Computed values

- Pb3Cd2S5 (R-3m): GGA-PBEsol volume 23.2 Å³ per atom
- tantalum(IV) telluride (TaTe2) (Pa-3): r2SCAN+rVV10 volume 26.6 Å³ per atom [experiment: TaTe2 (C2/m): volume = 26.32 Å³/atom (diffraction)]
- Sc6O (P-31m): r²SCAN volume 21.1 Å³ per atom
- ordered Mg0.25Hg0.75Te (Amm2): r²SCAN volume 35.1 Å³ per atom
- tetragonal TaRu, biaxial ε∥ = -1%, (100) plane: TPSS volume 15.6 Å³ per atom [experiment: unstrained TaRu (P4/mmm): volume = 15.96 Å³/atom (diffraction)]
- Cr3Ge (Fm-3m), biaxial ε∥ = +1%, (111) plane: PET-OMat-S (machine-learned potential) volume 13.0 Å³ per atom
- Ba2SrZr3O9 (Pmm2): GGA-PBEsol volume 14.5 Å³ per atom
- Ca3Y (P4/nmm): optPBE-vdW volume 38.8 Å³ per atom
- MgLi2SiTe4 (I-42m): vdW-DF-cx volume 30.8 Å³ per atom
- Li2Ba2BiSb (Imma), -2% biaxial strain in the (001) plane: r²SCAN volume 31.2 Å³ per atom
- zinc fluorotitanate (ZnTiF6) (Fm-3m): GGA-PBEsol volume 14.6 Å³ per atom
- Nb4Ru5Ag (C2/m): BEEF-vdW volume 16.1 Å³ per atom